Computed values

LiRuF6 (P312)
functional: DD-PBE0
calculated energy band gap: 5.97 eV

rhombohedral Si₃Te₄ (R3̄m)
functional: HSE06
calculated energy band gap: 0.00 eV

orthorhombic CTe₂ (Ibam)
functional: HSE06+D3(BJ)
remark: doubtful: the gap is so narrow that the bands may be crossed or inverted
calculated energy band gap: 0.02 eV

hexagonal Y₂AgAuTe (P6̄m2), at a pressure of 1.5 GPa
functional: HISS
calculated energy band gap: 0.00 eV

monoclinic Al₄N₃P (Pm)
functional: HSE06
calculated energy band gap: 1.44 eV

SnSiGe2 (P-4m2), -0.75% biaxial strain in the (001) plane
functional: r2SCAN
calculated energy band gap: 0.30 eV

rhombohedral MgTiN₂ (R3̄m)
functional: HSE06
calculated energy band gap: 1.30 eV

NaCl-type ScS, uniaxial [001] strain of -2.25%
functional: HSE06
calculated energy band gap: 0.00 eV
experiment: unstrained ScS (Fm-3m): band gap = 0 eV (a metal, no gap)

monoclinic Mg₂PbSeS₂ (C2/m)
functional: HSE06
calculated energy band gap: 1.71 eV

monoclinic CsRbCdBe₂O₄ (Cm)
functional: PBEsol
calculated energy band gap: 2.43 eV

MgPb3Sn2Te6 (C2/m), at 2 GPa
functional: PBEsol
calculated energy band gap: 0.39 eV

CdO (R3m), -2% uniaxial strain along [0001]
functional: B3LYP+SOC
calculated energy band gap: 1.36 eV
experiment: unstrained CdO (Fm-3m): optical gap = 2.5 eV (direct)

tetragonal PtPdSn₄ (P4/mmm)
functional: HISS
calculated energy band gap: 0.00 eV

NbVF6 (I4/mmm)
functional: HSE06
remark: doubtful
calculated energy band gap: 2.19 eV

tetragonal NbPd₄ (I4/m)
functional: HSE06
calculated energy band gap: 0.00 eV

cubic MgHfIr₂ (Fm3̄m)
functional: r2SCAN
calculated energy band gap: 0.00 eV